DFT results

formula & space group & case & experiment & theory & result \\
\hline
Ga$_{2}$B$_{3}$N$_{3}$As$_{2}$ & No. 8 & under 4 GPa pressure & - & PBE & cell parameter a 9.956 Å; cell length b 3.191 Å; c lattice constant 7.695 Å; volumetric mass density 5.491 g/cc; average nearest-neighbour interatomic distance 1.739 Å; shortest B nearest-neighbour distance 1.508 Å \\
thortveitite-type In$_{2}$Ge$_{2}$O$_{7}$ & - & uniaxial [010] strain of +1% & In2Ge2O7 (C2/m): a = 6.647, b = 8.773, c = 4.918 Å (300 K, X-ray diffraction, on the paper's own axes) & PBEsol & cell parameter a 6.635 Å; cell length b 8.958 Å; c lattice constant 4.947 Å; volumetric mass density 5.627 g/cc; average nearest-neighbour interatomic distance 1.824 Å; shortest In nearest-neighbour distance 2.129 Å \\
Nb$_{2}$CN & No. 74 & - & - & r²SCAN & cell parameter a 6.305 Å; cell length b 8.912 Å; c lattice constant 6.289 Å; volumetric mass density 7.963 g/cc; average nearest-neighbour interatomic distance 2.187 Å \\
ZrSiC$_{2}$ & No. 160 & - & - & PBEsol & cell parameter a 3.284 Å; c lattice constant 16.87 Å; volumetric mass density 4.532 g/cc; average nearest-neighbour interatomic distance 1.969 Å; shortest C nearest-neighbour distance 1.895 Å; distance from C to its farthest first-shell neighbor 2.110 Å \\
GeSi$_{3}$O$_{8}$ & No. 10 & - & - & PBE & cell parameter a 4.303 Å; cell length b 2.757 Å; c lattice constant 8.631 Å; volumetric mass density 4.621 g/cc; average nearest-neighbour interatomic distance 1.809 Å; lattice parameter β (conventional cell) 90.23 deg \\
Hf$_{2}$InC MAX phase & - & uniaxial [1$\bar{1}$00] strain of +1.2% & unstrained Hf2InC (P63/mmc): a = 3.31 Å (powder, X-ray diffraction), density = 11.57 g/cm³ (theoretical density from lattice parameters) & PBE & cell parameter a 3.355 Å; c lattice constant 14.85 Å; volumetric mass density 11.18 g/cc; average nearest-neighbour interatomic distance 2.496 Å; shortest Hf nearest-neighbour distance 2.276 Å; distance from Hf to its farthest first-shell neighbor 2.291 Å \\
Ni3Pd3In2 & R3m & at 3 GPa & - & r²SCAN & cell parameter a 4.312 Å; c lattice constant 21.24 Å; volumetric mass density 10.56 g/cc; average nearest-neighbour interatomic distance 2.549 Å; average Pd-site bond length (8 nearest neighbors) 2.690 Å \\
ZrPtNi$_{2}$Si$_{4}$ & No. 6 & - & - & PBEsol & cell parameter a 5.015 Å; cell length b 3.553 Å; c lattice constant 6.297 Å; volumetric mass density 7.655 g/cc; average nearest-neighbour interatomic distance 2.350 Å; lattice parameter β (conventional cell) 93.90 deg \\
In$_{6}$N$_{5}$P & No. 156 & - & - & r²SCAN & cell parameter a 3.633 Å; c lattice constant 17.91 Å; volumetric mass density 6.407 g/cc; average nearest-neighbour interatomic distance 2.197 Å; shortest P nearest-neighbour distance 2.440 Å; distance from P to its farthest first-shell neighbor 2.572 Å \\
LaAgHf$_{2}$O$_{6}$ & No. 123 & under 8 GPa pressure & - & PBE & cell parameter a 4.005 Å; c lattice constant 8.231 Å; volumetric mass density 8.800 g/cc; average nearest-neighbour interatomic distance 2.177 Å; average Hf-site bond length (6 nearest neighbors) 2.038 Å \\
BiSb$_{3}$Se$_{3}$Te$_{3}$ & - & nanosheet, uniaxial strain ε$_{yy}$ = +2%, y in-plane and ⊥ shortest lattice vector & - & PBEsol & cell parameter a 4.125 Å; cell length b 7.327 Å; average nearest-neighbour interatomic distance 2.862 Å; vertical height h between the lowest and highest atoms 7.286 Å; shortest Se nearest-neighbour distance 2.711 Å; distance from Se to its farthest first-shell neighbor 2.902 Å \\
Ga$_{2}$Al$_{5}$P$_{2}$As$_{5}$ & No. 160 & uniaxial [1$\bar{1}$00] strain of -4.5% & - & PBE & cell parameter a 3.893 Å; c lattice constant 69.18 Å; volumetric mass density 3.787 g/cc; average nearest-neighbour interatomic distance 2.412 Å; shortest Al nearest-neighbour distance 2.383 Å; distance from Al to its farthest first-shell neighbor 2.478 Å \\
LuYCo$_{8}$B$_{8}$ & No. 115 & - & - & PBE & cell parameter a 4.990 Å; c lattice constant 6.944 Å \\
Hf$_{3}$TiNb$_{2}$N$_{6}$ & No. 164 & - & - & r²SCAN & cell parameter a 3.144 Å; c lattice constant 15.37 Å; volumetric mass density 10.77 g/cc; average nearest-neighbour interatomic distance 2.208 Å \\
InGa$_{2}$AlO$_{6}$ & No. 8 & uniaxial [001] strain of +1% & - & PBE & cell parameter a 12.53 Å; cell length b 3.129 Å; c lattice constant 6.045 Å; volumetric mass density 5.439 g/cc; average nearest-neighbour interatomic distance 1.904 Å; shortest Ga nearest-neighbour distance 1.851 Å \\
HfZrNbN3 & P-3m1 & - & - & PBEsol & cell parameter a 3.168 Å; c lattice constant 15.45 Å; volumetric mass density 10.01 g/cc; average nearest-neighbour interatomic distance 2.221 Å \\
L10 PtFe & No. 123 & under 3 GPa pressure & PtFe (P4/mmm) at ambient pressure: a = 2.724, c = 3.72 Å (diffraction); PtFe (tetraferroplatinum, tetragonal, P4/mmm) at ambient pressure: density = 15.16 g/cm³ & PBEsol & cell parameter a 3.158 Å; c lattice constant 2.686 Å; volumetric mass density 15.56 g/cc; average nearest-neighbour interatomic distance 2.606 Å; shortest Fe nearest-neighbour distance 2.606 Å; distance from Fe to its farthest first-shell neighbor 2.686 Å \\
ZrTiIr$_{4}$ & No. 216 & under 10 GPa pressure & - & PBEsol & cell parameter a 7.197 Å; volumetric mass density 16.18 g/cc; average nearest-neighbour interatomic distance 2.688 Å; shortest Ir nearest-neighbour distance 2.539 Å; distance from Ir to its farthest first-shell neighbor 2.550 Å; volumetric strain -3.328 % \\
FeIrNi2 & Pmm2 & at 6 GPa & - & PBE & cell parameter a 3.591 Å; cell length b 3.652 Å; c lattice constant 7.226 Å; volumetric mass density 12.81 g/cc; average nearest-neighbour interatomic distance 2.509 Å; shortest Ir nearest-neighbour distance 2.543 Å \\
hexagonal diamond Si & - & - & a = 3.8, c = 6.28 Å (δ, hP4, metastable, decompressed from β-Si); Si (diamond cubic, Fd-3m): density = 2329 kg/m³ (298 K) & PBEsol & cell parameter a 3.826 Å; c lattice constant 6.326 Å; volumetric mass density 2.326 g/cc; average nearest-neighbour interatomic distance 2.348 Å; shortest Si nearest-neighbour distance 2.348 Å; distance from Si to its farthest first-shell neighbor 2.366 Å \\
HoAuSn & No. 216 & - & a = 6.624 Å (diffraction) & PBEsol & cell parameter a 6.669 Å; volumetric mass density 10.76 g/cc; average nearest-neighbour interatomic distance 2.888 Å; shortest Sn nearest-neighbour distance 2.888 Å; distance from Sn to its farthest first-shell neighbor 2.888 Å \\
Ir$_{2}$CoAl$_{3}$ & No. 12 & uniaxial [010] strain of +1.2% & - & PBEsol & cell parameter a 12.46 Å; cell length b 4.208 Å; c lattice constant 7.201 Å; volumetric mass density 11.30 g/cc; average nearest-neighbour interatomic distance 2.505 Å; shortest Al nearest-neighbour distance 2.474 Å \\
Hf2VN3 & Immm & spins ferromagnetic & - & PBEsol & cell parameter a 3.113 Å; cell length b 4.416 Å; c lattice constant 9.271 Å; volumetric mass density 11.72 g/cc; average nearest-neighbour interatomic distance 2.172 Å \\
YRu3SnSi & P-6m2 & +3.6% biaxial strain in the (0001) plane & - & PBE & cell parameter a 5.874 Å; c lattice constant 3.779 Å; volumetric mass density 7.926 g/cc; average nearest-neighbour interatomic distance 2.641 Å; shortest Ru nearest-neighbour distance 2.458 Å; distance from Ru to its farthest first-shell neighbor 3.150 Å \\